Simulation summary

According to HSE06, KMgO2Rb [I4mm, no. 107] (lattice fixed to that of RbKCdO2) has a theoretical smallest direct gap of 2.131 eV.
According to HSE06, AlAs3GaIn2P [Pmm2, no. 25] has a theoretical smallest direct gap of 1.236 eV.
According to HSE06, ordered ZnS0.25Se0.75 [Cm, no. 8] has a theoretical smallest direct gap of 2.505 eV.
According to HSE06, Hg3MgSeTe3 [R3m, no. 160] (lattice fixed to that of MgCd3SeTe3) has a theoretical smallest direct gap of 0.434 eV.
At the r2SCAN+D3(BJ) level, H2Mg2O3 [P-3m1, no. 164] shows a theoretical smallest direct gap of 4.863 eV.
According to optB86b-vdW, 2H-molybdenum ditelluride has a theoretical smallest direct gap of 1.000 eV. Experimentally, MoTe2 (P63/mmc) has a smallest direct gap of 1.03 eV (room-temperature photoluminescence).
According to evGW0@r2SCAN, Al2KRbSe4 [Pm, no. 6] (lattice fixed to that of KRbAl2S4) has a theoretical smallest direct gap of 5.023 eV.
According to HSEsol, Cu2ZnSnSeTe3 [Cm] (remark: doubtful) has a theoretical smallest direct gap of 0.567 eV.